PBE+D3(BJ) run on cubic perovskite caesium calcium fluoride in Pm-3m, No. 221 finished: atomic volume = 19.0 Å3/atom
GW (G₀W₀@PBE) run on CaMg2As2 in P-3m1, No. 164 finished: theoretical band gap Eg = 2.04 eV
GFN1-xTB (tight binding) run on diamond-cubic germanium in Fd-3m, No. 227, under an applied pressure of 2 GPa finished: atomic volume = 23.7 Å3/atom; vs measured: Ge (Fd-3m) at ambient pressure: volume 22.64 Å³/atom (298 K, diffraction)
PET-MAD-S 1.6 (machine-learned potential) run on RbBiS2 in R-3m, No. 166 finished: atomic volume = 29.0 Å3/atom
DFT-PBE run on YNi2P2 in I4/mmm, No. 139 finished: density of states within about 0.2 eV of the Fermi energy = 0.299 states/eV per atom
DFT-PBE run on InB3P4 in P-43m finished: atomic volume = 15.0 Å3/atom
DFT (LDA) run on PbHg2 in P6/mmm, No. 191, in the unit cell of NaHg2 finished: theoretical band gap Eg = 0.00 eV
RPBE run on trilithium arsenide (Li3As) in P63/mmc, No. 194, uniaxial strain ∥ [0001]: +3%, transverse dimensions constant finished: energy difference ΔE with respect to the unstrained lattice = 3.684 meV per atom, axial stress under uniaxial loading (tensile positive) = 2.175 GPa